Calculated properties

According to LDA, CaZnO2 (P-4m2) (remark: without LO-TO splitting) has a highest Γ-point phonon frequency of 515 cm^-1.
At the PBEsol level, PtAsS (Pmn2<sub>1</sub>, no. 31) shows a B<sub>0</sub> of 138 GPa.
At the HSE06 level, Cu<sub>3</sub>RbSSe (P3m1, no. 156) shows a lowest zone-centre optic mode frequency (negative when imaginary) of 57.13 cm^-1.
According to OFR2, 3R-NbS<sub>2</sub> (-0.5% biaxial strain in the (0001) plane) has an electronic DOS in a window of about ±0.2 eV centered on the Fermi energy of 0.933 states/eV per atom and a Fermi velocity averaged over the Fermi surface of 2.176 10⁵ m/s.
According to PBEsol, CdAg<sub>2</sub>SiSe<sub>3</sub>Te (Cm, no. 8) (-1.5% biaxial strain in the (100) plane) has a calculated band gap of 0.3 eV.
In the lab, InTe (I4/mcm) shows a band gap of 0.22 eV (polycrystal, optical absorption). According to HSE06+D3(BJ), InTe (R3m, no. 160) has a calculated lowest direct bandgap of 0.990 eV.
At the rev-vdW-DF2 level, TlNa<sub>4</sub>I<sub>5</sub> (Immm, no. 71) shows a cell volume per atom of 35 Å3/atom.
According to HSEsol, Ge2TeSe6 (C2/m) has a calculated band gap of 0.0 eV.
At the HSE06 level, Pt<sub>2</sub>ScLaGe<sub>2</sub> (P-3m1, no. 164) shows an enthalpy of formation of -1.3 eV per atom.
At the MACE-MPA-0 (machine-learned potential) level, V<sub>3</sub>AlO<sub>6</sub> (R3, no. 146) (remark: not the ground state) shows a B<sub>0</sub> of 193 GPa.
At the r2SCAN level, Ca3FeNb2O9 (P-3m1) shows a cell volume per atom of 12 Å3/atom.
At the OFR2 level, Ag<sub>4</sub>HfMg (Cmmm, no. 65) (at 6 GPa) shows a cell volume per atom of 17 Å3/atom.
According to SG4, Bi<sub>2</sub>CdZn<sub>3</sub>P<sub>2</sub>N<sub>8</sub> (P1, no. 1) (on the lattice of Zn3CdIn2P2N8) has a calculated band gap of 1.3 eV.
At the PBEsol level, Ga<sub>3</sub>PtLa (I4mm, no. 107) shows an elastic stiffness coefficient c<sub>33</sub> of 150.3 GPa, an elastic stiffness coefficient c<sub>44</sub> of 43.14 GPa, a polarization-averaged intraband plasma energy of 4.503 eV, an unscreened plasma energy in the basal plane of 4.694 eV, a bare c-axis plasma frequency ω<sub>p</sub>,c of 4.094 eV and a bulk resistivity × MFP, directional mean of 14.92 10⁻¹⁶ Ω m².
According to r2SCAN, CuTiGeSi (P4/nmm, no. 129) has an intrinsic resistivity at 300 K of 26 μΩ cm.
At the HSE06 level, Mg<sub>3</sub>HgTe<sub>4</sub> (Amm2, no. 38) shows a calculated lowest direct bandgap of 1.696 eV.
At the HSE06 level, InMnAgS<sub>3</sub> (P1, no. 1) (-1% biaxial strain in the (001) plane) shows a calculated band gap of 1.8 eV.
At the r2SCAN+SOC level, CuPdLaY (F-43m, no. 216) shows a calculated band gap of 0.0 eV.
At the LDA level, AlNiRuZr (F-43m, no. 216) shows an electronic DOS in a window of about ±0.2 eV centered on the Fermi energy of 0.666 states/eV per atom and a Fermi velocity averaged over the Fermi surface of 3.856 10⁵ m/s.
At the HISS level, GaInCu<sub>2</sub>S<sub>4</sub> (I-4, no. 82) (+1.8% shear strain between [001] and [110]) (remark: without LO-TO splitting) shows a highest Γ-point phonon frequency of 364 cm^-1.
According to HISS, Tl<sub>2</sub>H<sub>2</sub>I<sub>3</sub>Br (Fmm2, no. 42) (+0.5% biaxial strain in the (001) plane) has a cell volume per atom of 33 Å3/atom.
At the r2SCAN+D3(BJ) level, ScLu<sub>3</sub>C<sub>2</sub>F<sub>4</sub> (Cm, no. 8) shows a crystallographic density D<sub>x</sub> of 7.798 g cm⁻³, an avg. NN distance r<sub>NN</sub> of 2.277 Å, a lattice parameter along the a axis of 14.37 Å, a unit cell dimension b of 3.404 Å, a unit-cell parameter c of 5.890 Å and a conventional unit cell angle β of 97.83 degrees.
According to LDA, PtCoGe<sub>2</sub>Si<sub>2</sub> (R-3m, no. 166) (remark: doubtful: it includes the strain energy of another functional's geometry) has an enthalpy of formation of -0.4 eV per atom.
According to HSE06, BaAs3 (C2/m) (+1.6% biaxial strain in the (001) plane, other dimensions held) (remark: doubtful) has a calculated lowest direct bandgap of 0.289 eV.